Calculations on Pt5Se6Te4 (P3m1) (at 1 GPa) with HSE06+D3(BJ) yield a calculated band-gap energy of 0.00 eV. Calculations on NbTa2AsSb2 (Amm2) with TM yield a calculated band-gap energy of 0.00 eV. Calculations on ScSr2SbO6 (Fm-3m) with vdW-DF3-opt1 yield a calculated band-gap energy of 3.77 eV. With DD-RSH-CAM, we obtain for palmierite-type V2Sr3O8 ((0001) biaxial strain, ε = -2.4%) a calculated band-gap energy of 7.19 eV. When unstrained V2Sr3O8 (R-3m) is measured, the optical gap is 3.75 eV (powder, diffuse reflectance edge). With GW (G₀W₀@r²SCAN), we obtain for AlIn4As5 (R3m) (at the lattice parameters of In4AlP5) a calculated band-gap energy of 1.42 eV. Calculations on NbNaCs2Se4 (I-42m) with r²SCANh yield a calculated band-gap energy of 2.68 eV. With MS1, we obtain for Ag2La2Ca2SeS5 (Cm) a calculated band-gap energy of 1.21 eV. With HSE06 hybrid DFT, we obtain for PbNa2GeSe4 (Cm) a calculated band-gap energy of 2.21 eV. With DFT (PBEsol), we obtain for NiTiGe (Pnma) ((001) biaxial strain, ε = +0.75%) a calculated band-gap energy of 0.00 eV. With CAM-B3LYP, we obtain for InGa3P4 (R3m) a calculated band-gap energy of 4.45 eV. Calculations on Cd2Mg2SeTe3 (P3m1) (+3% shear strain between [1-100] and [11-20]) with DFT (PBEsol) yield a calculated band-gap energy of 1.10 eV. With HSE06 hybrid DFT, we obtain for CaSrBaSeO6 (F-43m) a calculated band-gap energy of 4.62 eV.